DFT results

Within HSE06@PBE, a sheet of Sn2SSe in Amm2 (3 layers) is found to have a calculated energy gap of 1.02 eV.
A sheet of VOCl in Pmmn (2 layers) was studied in r2SCAN meta-GGA, where its calculated energy gap equals 0.15 eV. As measured, bulk VOCl (Pmmn) has a band gap of 2.0 eV (bulk).
rhombohedral C8 Hf1 Nb2 Ta2 V2 Zr1 in #160 was studied in r2SCAN meta-GGA, where its calculated energy gap equals 0.00 eV.
Within HSE06 hybrid DFT, the rhombohedral C1 Mg1 S1 Sn1(11$\bar{2}$0) surface in #160 (5.7 Å film) is found to have a calculated energy gap of 0.71 eV.
Within HSE06 hybrid DFT, orthorhombic indium(III) telluride in #44 is found to have a calculated energy gap of 0.80 eV. As measured, In2Te3 (F-43m) has a band gap of 1.0 eV (298 K).
Within DFT (PBE), the monoclinic N5 Sc4 Y1(100) surface in #12 (9.3 Å film) is found to have a calculated energy gap of 0.64 eV.
the trigonal Al1 Ga1 N1 P1(11$\bar{2}$0) surface in #156 (7.0 Å film) was studied in HSE06 hybrid DFT, where its calculated energy gap equals 2.29 eV.
The (100) surface of AgIn in C2/m (12.2 Å film) was studied in DFT-LDA, where its calculated energy gap equals 0.00 eV.
Within HSE06 hybrid DFT, the trigonal Cd1 Hg1 S1 Te1(11$\bar{2}$0) surface in #156 (8.9 Å film) is found to have a calculated energy gap of 1.79 eV.
monoclinic Al1 N4 Sc3 in #11 was studied in DFT-LDA, where its calculated energy gap equals 0.20 eV.
A 2D sheet of 2H-tungsten disulfide (2 layers) was studied in HSE06 hybrid DFT, where its calculated energy gap equals 2.05 eV. Experiment gives WS2 (monolayer, P63/mmc) an optical gap of 1.96 eV (monolayer, 300 K, photoluminescence).
The (110) surface of VCo2Si in Fm-3m (4.0 Å film) was studied in DFT (PBE), where its calculated energy gap equals 0.00 eV.
Within DFT (PBEsol), the (010) surface of Fe6Co5Ni in Cmmm (17.8 Å film) is found to have a calculated energy gap of 0.00 eV.
Within DFT (PBEsol), the 2H-silicon carbide(10$\bar{1}$0) surface in #186 (5.3 Å film, hydrogen-capped) is found to have a calculated energy gap of 3.27 eV. In the lab, bulk SiC (2H, P63mc) shows a band gap of 3.2 eV.
triclinic Ge3 Mg4 N8 Si1 in #1 was studied in DFT (PBE), where its calculated energy gap equals 2.96 eV.
Within r2SCAN+D4, the rhombohedral alumina(11$\bar{2}$0) surface in #148 (4.8 Å film) is found to have a calculated energy gap of 4.21 eV. Experimentally, bulk Al2O3 (R-3c) has a band gap of 9.0 eV.